Computed values

When the (010) surface of HfTiSi2 (space group P21/m) (7.4 Å film) is calculated with PBE, the E$_{vac}$ − E$_F$ is 3.75 eV.
When the (11-20) surface of Hg2ZnS2Se (space group P3m1) (8.3 Å film) is calculated with r2SCAN+D3(BJ)-ATM, the conduction band minimum below the vacuum level is 4.64 eV.
We ran PBEsol on the (11-20) surface of K4ZnCSe (space group R3m) (13.8 Å film) (remark: doubtful: it includes the strain energy of another functional's geometry) and found that its γ$_{surf}$ is 0.37 J m⁻².
When a two-dimensional (2D) nanosheet of 2H-CdI$_2$ (space group P$\bar{3}$m1) (1L) is calculated with PBE+D3(BJ), the conduction band minimum below the vacuum level is 3.84 eV.
We ran PBE on a boron dopant on a silicon site (BSi) in Ge$_5$Si (space group P2$_1$) (on 1 of 4 sublattice sites) and found that its computed largest energy gap near the Fermi level is 0.296 eV and its computed HOMO-LUMO gap is 0.000 eV.
When a bromine dopant on a tellurium site (BrTe) (4-fold site) in a sheet of LaTe$_3$ (on 1 of 24 sublattice sites) is calculated with PET-OMat-S (machine-learned potential) (remark: doubtful: it relaxed to a cell whose proportions differ from the given one's by over 8%), the substitution energy E$_{sub}$ is -1.75 eV.
We ran SevenNet-0 (machine-learned potential) on the GaSc$_2$N$_3$(010) surface (space group Immm) (4.5-Å-thick slab) and found that its γ$_{surf}$ is 0.93 J m⁻².
We ran PBE on Ni2SSe (space group P-6m2) (remark: without LO-TO splitting) and found that its highest Γ-point phonon frequency is 223 1/cm.
We ran RPBE on the CuBiSeO(100) surface (space group P4/nmm) (7.9-Å-thick slab) and found that its valence band maximum below the vacuum level is 4.13 eV.
When the fcc Ni(111) surface (10.0-Å-thick slab) is calculated with PBE (remark: doubtful: it includes the strain energy of another functional's geometry), the γ$_{surf}$ is 1.88 J m⁻². When Ni (Fm-3m) is measured, the mean surface energy is 2.28 J/m² (crystal-vapor).
We ran LDA on the ordered Hg$_{0.5}$Zn$_{0.5}$Se(11$\bar{2}$0) surface (space group R3m) (8.3-Å-thick slab) and found that its conduction band minimum below the vacuum level is 4.49 eV.
When the Ta$_2$O$_5$(010) surface (space group Cmmm) (19.5-Å-thick slab) is calculated with PBE, the valence band maximum below the vacuum level is 5.58 eV.
When a two-dimensional (2D) nanosheet of HfSSe (space group P3m1) (2 layers thick) is calculated with HSE06, the computed lowest direct band-gap energy E$_{dir}$ is 2.358 eV.
We ran PBEsol on the GeSiC(11$\bar{2}$0) surface (space group P3m1) (10.0-Å-thick slab) and found that its valence band maximum below the vacuum level is 4.65 eV.
We ran PBE on PbSr$_3$Li$_4$N$_4$ (space group I$\bar{4}$2m) and found that its electron effective mass m* is 1.14 mₑ.
We ran PBE+D3(BJ) on a two-dimensional (2D) nanosheet of Sn$_2$HfSSe$_5$ (space group Cm) (2 layers thick) (remark: doubtful) and found that its conduction band minimum below the vacuum level is 5.64 eV.
We ran PBEsol on the (110) surface of zinc-blende ZnSe (space group F-43m) (6.1 Å film) and found that its conduction band minimum below the vacuum level is 3.74 eV. Experimentally, it has an electron affinity of 4.12 eV ((110) face, photoemission ionisation energy minus band gap).
When Al$_2$Ga$_6$AsP$_5$Sb$_2$ (space group Pm) is calculated with B3LYP (remark: doubtful: it includes the strain energy of another functional's geometry), the mixing enthalpy with respect to R3m Ga$_3$AlAs$_3$Sb and R3m Ga$_3$AlP$_3$Sb is 0.589 meV per atom.
We ran LDA on the 4H-ZnS(11$\bar{2}$0) surface (7.6-Å-thick slab) and found that its valence band maximum below the vacuum level is 6.21 eV. Experimentally, ZnS (phase not stated) has an ionisation energy of 7.5 eV.
When MgB$_2$TiO$_6$ (space group R$\bar{3}$) is calculated with PBE, the unit cell dimension a is 4.691 Å and the unit cell dimension c is 14.76 Å.
We ran MACE-MPA-0 (machine-learned potential) on SnTiHf$_4$SiGeO$_{16}$ (space group Pmmm) and found that its Debye characteristic temperature from elastic data is 539.8 K.
When the SnAgIn$_2$(110) surface (space group P4/mmm) (4.7-Å-thick slab) is calculated with PBE, the mean nearest-neighbour (NN) spacing is 3.070 Å, the separation of the film's two opposite outermost atomic planes is 2.719 Å and the minimum interatomic distance is 3.046 Å.
We ran vdW-DF2 on a two-dimensional (2D) nanosheet of PtSnS$_2$Se$_2$ (space group C2/m) (1L) and found that its valence band maximum below the vacuum level is 6.25 eV.
We ran r2SCAN on the TaAsP(100) surface (space group C2/m) (4.0-Å-thick slab) and found that its mean nearest-neighbour (NN) spacing is 2.508 Å, its separation of the film's two opposite outermost atomic planes is 3.094 Å and its minimum interatomic distance is 2.432 Å.